DFT results

| Compound | Symmetry | System | lab value | Theory | Computed band-gap energy [eV] |
|---|---|---|---|---|---|
| ZrPtS2Se2 | - | sheet, +3.2% biaxial strain in its plane | - | GFN1-xTB (tight binding) | 0.5 |
| Zn3TeO6 | R3 | - | - | HSEsol | 3.0 |
| ZrTiO<sub>4</sub> | I-4m2 | - | ZrTiO4 (alloy, Pbcn): band gap 3.65 eV (diffuse reflectance at room temperature) | GW (G₀W₀@PBE) | 3.8 |
| Sn2SSe3 | P3m1 | on the lattice of Pt2SSe3 | - | rev-vdW-DF2 | 0.0 |
| MoO<sub>3</sub>-II | - | uniaxial strain ∥ [010]: +0.8% | unstrained MoO3 (Pnma): band gap 2.9 eV (crystalline) | HSE06@PBE | 3.4 |
| P<sub>4</sub>S<sub>5</sub> | P2<sub>1</sub>/m | uniaxially strained by +1.5% along [001], zero transverse strain | - | r2SCAN+D3(BJ) | 2.6 |
| PbZnS<sub>2</sub> | Cm | -0.75% biaxial strain parallel to (010) | - | GGA-PBEsol | 1.0 |
| PbZrO<sub>3</sub> | Cmcm | - | - | HSE06@PBE | 3.1 |
| CsRbGeBr3I3 | C2 | on the lattice of CsRbSnBr3I3 | - | rSCAN | 0.4 |
| PdWSe4 | P2/m | - | - | r2SCAN+rVV10 | 0.0 |
| hcp Co | P6<sub>3</sub>/mmc | - | band gap 0 eV (a metal, no gap) | WC | 0.0 |
| YAlO<sub>3</sub> | R-3c | +2.25% biaxial strain parallel to (0001) | - | HSE06@PBE | 6.7 |
| V<sub>2</sub>O<sub>2</sub>Se | I4<sub>1</sub>md | at 4.5 GPa | - | LDA | 0.0 |
| half-Heusler ZrCoAs | - | - | - | WC | 1.2 |
| InTe2 | P-3m1 | +2% biaxial strain in the (001) plane, other dimensions held | - | GGA-PBEsol | 0.0 |
| zincblende InP | F-43m | - | band gap 1.35 eV (cubic (-43m)) | LDA | 0.6 |
| 1T-PdSe2 | P-3m1 | - | PdSe2 (orthorhombic, Pbca): band gap 0.4 eV (polycrystal, thermal gap, p-type) | optB88-vdW | 0.0 |
| Al<sub>2</sub>B<sub>4</sub>N<sub>5</sub>P | Cm | at 1.5 GPa | - | rVV10 | 0.0 |
| Si<sub>2</sub>As<sub>3</sub>PO<sub>14</sub> | P1 | -2% biaxial strain parallel to (001) | - | GGA-PBEsol | 2.9 |
| BaMgF<sub>2</sub>Br<sub>2</sub> | Cm | constrained to the BaMgF<sub>2</sub>Cl<sub>2</sub> lattice | - | GGA-PBEsol | 4.0 |
| CrF<sub>3</sub> | R-3c | - | - | WC | 1.0 |
| ZrWO<sub>5</sub> | I4mm | - | - | r²SCAN | 1.7 |
| Mg3PAs | Cmme | - | - | HSE06@PBE | 1.2 |
| Pb<sub>2</sub>SSe | R-3m | - | PbS0.5Se0.5 (alloy, Fm-3m): band gap 0.33 eV (300 K) | HSE | 0.9 |
| wurtzite MgO | P63mc | - | MgO (Fm-3m): band gap 7.8 eV | HSE06@PBE | 5.1 |
| cubic PbTiO<sub>3</sub> | Pm-3m | - | - | HSEsol | 2.7 |
| MgTiO<sub>3</sub> | P4mm | - | MgTiO3 (R-3): band gap 3.7 eV (298 K) | PBEsol0 | 5.4 |
| AgNbO<sub>3</sub> | Cmcm | uniaxially strained by +1% along [001], zero transverse strain | unstrained AgNbO3 (perovskite): band gap 2.8 eV | HSE06@PBE | 2.9 |
| SnGe3O8 | Cmmm | -4.5% uniaxial strain along [001], other dimensions held | - | PBE0@PBE | 4.1 |
| MgAl<sub>2</sub>SnO<sub>6</sub> | R32 | - | - | HSE06@PBE | 3.3 |
| Os<sub>2</sub>P<sub>2</sub>NF | Pc | - | - | LDA | 0.3 |
| CaLaNi<sub>2</sub>O<sub>6</sub> | Fm-3m | - | - | PBE+U | 0.0 |